Q: What does r²SCAN give for anti-rutile dititanium nitride?
A: The lowest zone-centre optical mode frequency is 81 1/cm and the frequency of the highest optical mode at q = 0 neglecting LO–TO splitting is 643 1/cm.

Task: estimate the r2SCAN+rVV10 result for TeSe2 in R-3m.
Answer: ΔHf 0.00 eV atom⁻¹

Task: estimate the r²SCAN result for Cd2ZnTe2Se in Cmc21.
Answer: ε∞ (r2SCAN) 7.18

Q: What does r²SCAN give for YCu2 in Imma?
A: The V/N is 17.7 Å³ per atom.
In the lab, YCu2 (Imma) shows a volume of 18.07 Å³/atom (diffraction).

Q: What does RPBE give for the (311) surface of TaOsB in Pmma?
A: The adsorption energy of atomic hydrogen at the GGA-RPBE level is -0.85 eV, the adsorption energy of atomic nitrogen at the GGA-RPBE level is -1.51 eV and the difference in energy of adsorption (H minus N) at the GGA-RPBE level is 0.66 eV.

Task: estimate the r2SCAN+rVV10 result for LiGa(BO3)(OH)·H2O in Cc.
Answer: D_calc 2.43 g/cm^3, decomposition energy ΔEd (compound minus competing phases) 31 meV/atom and cohesive energy 4.76 eV atom⁻¹

Q: What does the study of a defect (r2SCAN, against HSE06's band edges, with one trapped carrier's self-interaction removed) give for K_i in Hf2 N2 O1 in P1?
A: The defect formation energy at mid-gap under the most favorable growth conditions is 4.72 eV and the formation energy of interstitial K at mid-gap, referenced to elemental K is 4.34 eV.

Q: What does r²SCAN give for strontium vanadium oxide (Sr5V3O13) in P63/m?
A: The bulk modulus B is 74 GPa.

Q: What does r²SCAN give for Gd2O3 in Ia-3?
A: The V/N is 15.8 Å³ per atom.
In the lab, it shows a volume of 15.70 Å³/atom (diffraction).

Task: estimate the r²SCAN result for O1 Si1 Zr3 in Cmcm.
Answer: D_calc 6.40 g/cm^3, decomposition energy ΔEd (compound minus competing phases) 17 meV/atom, cohesive energy 6.55 eV atom⁻¹ and Fermi-level density of states 0.33 per eV per atom

Q: What does r²SCAN give for the (001) facet of lutetium ruthenium aluminum germanide (Lu2RuAl4Ge2) in I4/mmm?
A: The work function is 3.24 eV.

Task: estimate the r²SCAN result for PuNiIn5 in P4/mmm.
Answer: largest site-resolved magnetic moment 5.26 μB, volume magnetization μ0M 0.00 T, modulus of the electron spin polarization P(EF) 0.00 % and E(lowest non-FM order) − E(FM) -138 meV per magnetic atom